Computed values

We ran DFT-r2SCAN on scheelite LuNbO4 (I41/a) and found that its volume is 11.9 A^3/atom. When MoS<sub>4</sub>Ta<sub>2</sub>Te<sub>2</sub> (R-3m) is calculated with r²SCAN+rVV10, the incompressibility is 49 GPa. When As<sub>6</sub>Fe<sub>12</sub>Na (P-31m) is calculated with DFT-r2SCAN, the largest atomic magnetic moment is 2.67 Bohr magnetons, the spontaneous magnetization is 1.25 T, the modulus of the electron spin polarization P(E<sub>F</sub>) is 15 % and the FM stabilisation energy against the most favourable competing order is 28 meV per magnetic atom. When HfPo<sub>2</sub> (P-3m1) is calculated with r²SCAN+rVV10, the G-modulus is 18 GPa and the Young's modulus is 44 GPa. When Hf<sub>3</sub>O<sub>32</sub>Ti<sub>12</sub>W (P1) is calculated with DFT-HSE06, the volume is 10.6 A^3/atom. When CeZr6Sn16TcO48 (C2/m) is calculated with PBE0, the calculated density is 6.54 g/cm3 and the E<sub>compound</sub> − E<sub>competing</sub> phases is 113 meV per atom. When Cu3Au-type Pt<sub>3</sub>Zr is calculated with DFT-r2SCAN, the G-modulus is 111 GPa and the Young's modulus is 288 GPa. When In<sub>2</sub>Mg<sub>2</sub>S<sub>4</sub>Se (P-3m1) is calculated with r²SCAN+rVV10, the formation energy from the elements is -1.12 eV per atom. We ran DFT-r2SCAN on a (100)-oriented surface of B<sub>2</sub>Pd<sub>3</sub> (Pbcn) and found that its work function φ is 4.94 eV. We ran DFT-r2SCAN on Mg<sub>2</sub>O<sub>4</sub>Si (Fd-3m) and found that its electron effective mass for density of states calculations is 0.41 m0, its m*<sub>DOS</sub>,h is 22.86 m0, its smallest splitting between the lowest and next conduction bands near the conduction band minimum is 1.89 eV, its minimum directional electron effective mass is 0.41 m0, its electron effective mass in the heaviest direction is 0.41 m0 and its absolute CBM offset between spin channels is 0.00 eV. When Ta4Sb7Se17 (P3) is calculated with r²SCAN+D4, the calculated density is 6.66 g/cm3 and the N(E<sub>F</sub>) is 0.506 per eV per atom. When a (111)-oriented surface of Be<sub>4</sub>GeOs (F-43m) is calculated with DFT-r2SCAN, the E<sub>surf</sub> is 1.49 J m-2. We ran DFT-r2SCAN on Ni2V8O15 (C2/c) and found that its largest atomic magnetic moment is 1.51 Bohr magnetons, its spontaneous magnetization is 0.48 T, its modulus of the electron spin polarization P(E<sub>F</sub>) is 100 % and its FM stabilisation energy against the most favourable competing order is -43 meV per magnetic atom. When Nb24As17S10 (Cm) is calculated with DFT-r2SCAN, the volume is 17.8 A^3/atom. We ran DFT-r2SCAN on O<sub>11</sub>Rb<sub>2</sub>Sb<sub>4</sub> (C2/m) and found that its calculated density is 5.15 g/cm3, its E<sub>compound</sub> − E<sub>competing</sub> phases is -17 meV per atom and its E<sub>coh</sub> is 4.21 eV per atom. When Cl<sub>2</sub>DyLaO<sub>2</sub> (P2<sub>1</sub>/m) is calculated with r²SCAN+rVV10, the calculated density is 6.23 g/cm3 and the E<sub>compound</sub> − E<sub>competing</sub> phases is 15 meV per atom. When AlCsGeO<sub>4</sub> (Pna2<sub>1</sub>) is calculated with DFT-HSE06, the theoretical energy band gap is 5.75 eV. When hexagonal perovskite Ba<sub>3</sub>DyO<sub>9</sub>Ru<sub>2</sub> is calculated with DFT-r2SCAN, the volume is 14.6 A^3/atom. Experiment gives it a volume of 14.48 Å³/atom (diffraction). We ran DFT-r2SCAN on InAlO3 (C2/c) and found that its calculated density is 5.37 g/cm3, its E<sub>compound</sub> − E<sub>competing</sub> phases is 30 meV per atom and its E<sub>coh</sub> is 5.45 eV per atom. When Cs3Mg2F7 (I4/mmm) is calculated with r²SCAN+rVV10, the calculated density is 4.87 g/cm3, the E<sub>compound</sub> − E<sub>competing</sub> phases is 17 meV per atom and the E<sub>coh</sub> is 4.47 eV per atom. We ran the study of adsorption in HSE06 (starting from r²SCAN+rVV10's structures) on a (100)-oriented surface of half-Heusler GePtTi (slab: large) and found that its CO adsorption energy (HSE06) is -1.80 eV. When Ge<sub>2</sub>Mo (P4/nmm) is calculated with DFT-r2SCAN, the volume is 15.8 A^3/atom. As measured, Ge2Mo (Pnma) has a volume of 15.65 Å³/atom (diffraction). When Ba<sub>18</sub>Hf<sub>8</sub>NiO<sub>36</sub> (I4/mmm) is calculated with DFT-r2SCAN, the net spin moment is 0.00 Bohr magnetons per atom. We ran DFT-r2SCAN on MoNbNi<sub>6</sub> (P-6m2) and found that its formation energy from the elements is -0.13 eV per atom. When Bi<sub>2</sub>MgSe<sub>4</sub> (Imma) is calculated with DFT-r2SCAN, the calculated density is 6.58 g/cm3, the E<sub>compound</sub> − E<sub>competing</sub> phases is 84 meV per atom and the E<sub>coh</sub> is 2.99 eV per atom. We ran r²SCAN+rVV10 on BaLa<sub>2</sub>Se<sub>5</sub>Zn (P2<sub>1</sub>/c) and found that its formation energy from the elements is -1.97 eV per atom. When a (021)-oriented surface of AgF<sub>2</sub>HI<sub>2</sub>K<sub>2</sub> (C222<sub>1</sub>) is calculated with r²SCAN+rVV10, the E<sub>surf</sub> is 0.29 J m-2. We ran DFT-r2SCAN on a neutral O vacancy in Ba2PbSi2O6(SO4) (Pnma) (O-rich) and found that its formation energy E<sub>f</sub> is 3.10 eV. We ran DFT-r2SCAN on Co<sub>2</sub>Ni<sub>3</sub>Te (P6<sub>3</sub>/m) and found that its net spin moment is 0.89 Bohr magnetons per atom. When CuO<sub>12</sub>Pb<sub>4</sub>V<sub>3</sub> (P-3) is calculated with DFT-HSE06, the volume is 16.3 A^3/atom. We ran DFT-r2SCAN on O<sub>3</sub>SbSr (P2<sub>1</sub>/c) and found that its optical dielectric constant calculated with r2SCAN is 5.40. When a (-111)-oriented surface of triclinic Al<sub>11</sub>Mn<sub>4</sub> (slab: large) is calculated with DFT-r2SCAN, the r²SCAN ΔE<sub>ads</sub>(H) is -0.28 eV, the r²SCAN ΔE<sub>ads</sub>(N) is -1.14 eV and the E<sub>ads</sub>(H) − E<sub>ads</sub>(N) (r2SCAN) is 0.86 eV.